{"compound": "hexagonal MoSb2W", "space_group": "P-6m2, no. 187", "system": "+1.6% biaxial strain in the (10-10) plane", "method": "AM05", "DOS near EF (about ±0.2 eV) [states/eV per atom]": 0.575, "average band velocity magnitude at EF [10⁵ m/s]": 4.673}
{"compound": "rhombohedral AlFeLa2O6", "space_group": "R-3, no. 148", "method": "r2SCAN+rVV10", "magnetic moment [μ_B/atom]": 0.25}
{"compound": "monoclinic As2Cu2O7", "space_group": "C2, no. 5", "method": "SevenNet-l3i5 (machine-learned potential)", "remark": "not the ground state", "softest optical mode frequency at q = 0 (negative if unstable) [1/cm]": 56.14}
{"compound": "monoclinic LuO8Ta2Y", "space_group": "C2, no. 5", "system": "+3% uniaxial strain along [010]", "method": "r²SCAN", "cell volume per atom [Å^3/atom]": 12.3}
{"compound": "tetragonal P2PtZr", "space_group": "P4/nmm, no. 129", "method": "GGA-PBEsol", "DOS near EF (about ±0.2 eV) [states/eV per atom]": 0.469}
{"compound": "tetragonal O2Ti", "space_group": "P4_2/nmc, no. 137", "method": "AM05", "remark": "doubtful: the cell is unstable against strain in DFT", "elastic constant C11 [GPa]": 284.8, "elastic constant C12 [GPa]": 337.7, "elastic constant C13 [GPa]": 65.72, "elastic constant C33 [GPa]": 188.5, "elastic constant C44 [GPa]": -177.2}
{"compound": "orthorhombic SSeSn2", "space_group": "Pmn2_1, no. 31", "system": "at 1.5 GPa", "method": "LDA", "softest optical mode frequency at q = 0 (negative if unstable) [1/cm]": 39.60}
{"compound": "K2ZrMoO6", "space_group": "P4/mmm", "system": "at 6 GPa", "method": "SCAN", "DOS near EF (about ±0.2 eV) [states/eV per atom]": 0.107}
{"compound": "cubic S2Sn", "space_group": "Fd-3m, no. 227", "experimental value": "S2Sn (P-3m1): formation enthalpy = -0.577 eV/atom (298 K)", "method": "PBE+D3(BJ)", "enthalpy of formation [eV per atom]": -0.53}
{"compound": "HfTi3O8", "space_group": "Cmmm", "system": "+2% uniaxial strain along [100]", "method": "GFN1-xTB (tight binding)", "remark": "doubtful", "CBM effective mass [m₀]": 3.58}
{"compound": "hexagonal B5InN6", "space_group": "P-62m, no. 189", "method": "rev-vdW-DF2", "cell volume per atom [Å^3/atom]": 10.3}
{"compound": "Pb2ZnS2Se", "space_group": "P3m1", "method": "PET-OMAD-S (machine-learned potential)", "remark": "without LO-TO splitting", "highest-frequency Γ mode without LO–TO splitting [1/cm]": 259}
{"compound": "trigonal GeO8Ti3", "space_group": "P312, no. 149", "system": "-3% uniaxial strain along [0001]", "method": "GFN1-xTB (tight binding)", "cell volume per atom [Å^3/atom]": 20.5}
{"compound": "rhombohedral Na2NbO6Ta", "space_group": "R3, no. 146", "method": "HSE06@PBE", "calculated smallest direct gap [eV]": 4.506}
{"compound": "InGa5P6", "space_group": "Cm", "method": "PET-OMat-S+D3(BJ) (machine-learned potential)", "enthalpy of formation [eV per atom]": -0.35}
{"compound": "GeF2", "space_group": "Pnma", "method": "PBE0@PBE", "calculated smallest direct gap [eV]": 6.354}
{"compound": "orthorhombic MoN4Ti3", "space_group": "Cmmm, no. 65", "method": "GGA-PBEsol", "softest optical mode frequency at q = 0 (negative if unstable) [1/cm]": -94.37}
{"compound": "tetragonal NbO6Pb2Zr", "space_group": "P4/mmm, no. 123", "system": "started as P4/mmm", "method": "r²SCAN", "cell volume per atom [Å^3/atom]": 13.9}
{"compound": "monoclinic HfS4Sn", "space_group": "C2/m, no. 12", "system": "-1.2% uniaxial strain along [001]", "method": "LDA", "calculated bandgap [eV]": 0.00}
{"compound": "cubic CsPbCl3", "space_group": "Pm-3m", "method": "MS2", "CBM effective mass [m₀]": 0.28}
{"compound": "RuCu2Al6", "space_group": "I4/mmm", "system": "+3% biaxial strain in the (001) plane", "method": "GGA-PBEsol", "strain perpendicular to the (001) plane [%]": -2.638}
{"compound": "kyawthuite (BiO4Sb)", "system": "+1% biaxial strain in the (001) plane", "experimental value": "BiO4Sb (C2/c): b = 4.878 Å (single crystal, single-crystal XRD, on the paper's own axes)", "method": "GGA-PBEsol", "a [Å]": 12.12, "b [Å]": 4.986, "unit cell dimension c [Å]": 5.449, "density [g/cm^3]": 8.293, "mean nearest-neighbour (NN) spacing [Å]": 2.025, "d_min(Bi–first shell) [Å]": 2.176}
{"compound": "tetragonal Si3Sn", "space_group": "P-4m2, no. 115", "method": "PET-OMAD-S (machine-learned potential)", "softest optical mode frequency at q = 0 (negative if unstable) [1/cm]": 84.23}
{"compound": "layered perovskite KLaO4Ti", "system": "at 5 GPa", "experimental value": "KLaO4Ti (P4/nmm) at ambient pressure: volume = 14.20 Å³/atom (298 K, diffraction)", "method": "LDA", "cell volume per atom [Å^3/atom]": 13.0}
{"compound": "orthorhombic CGeSi2", "space_group": "Pmn2_1, no. 31", "method": "LDA", "DOS near EF (about ±0.2 eV) [states/eV per atom]": 0.111}
{"compound": "rhombohedral C2Hf5N3", "space_group": "R-3m, no. 166", "method": "MACE-MPA-0 (machine-learned potential)", "enthalpy of formation [eV per atom]": -1.54}
{"compound": "theta-Al2Cu", "system": "at 6 GPa", "method": "GGA-PBEsol", "ρλ along the c-axis [10⁻¹⁶ Ω m²]": 6.695}
{"compound": "zinc-blende CGe", "space_group": "F-43m, no. 216", "method": "GW (G0W0 from PBE)", "calculated bandgap [eV]": 2.25}
{"compound": "Cs2SeBr6", "space_group": "Fm-3m", "system": "-2.4% uniaxial strain along [111]", "method": "GGA-PBEsol", "cell volume per atom [Å^3/atom]": 33.4}
{"compound": "orthorhombic AlAsGaSb", "space_group": "Pmm2, no. 25", "system": "-2.25% uniaxial strain along [100]", "method": "PBE+D3", "remark": "doubtful: the gap is so narrow that the bands may be crossed or inverted", "calculated bandgap [eV]": 0.10}
{"compound": "SnSi4C5", "space_group": "P3m1", "system": "+1.6% biaxial strain in the (0001) plane", "method": "PET-OMAD-S (machine-learned potential)", "remark": "without LO-TO splitting", "highest-frequency Γ mode without LO–TO splitting [1/cm]": 883}
{"compound": "monoclinic C2SiW", "space_group": "Cm, no. 8", "method": "SCAN", "DOS near EF (about ±0.4 eV) [states/eV per atom]": 0.316}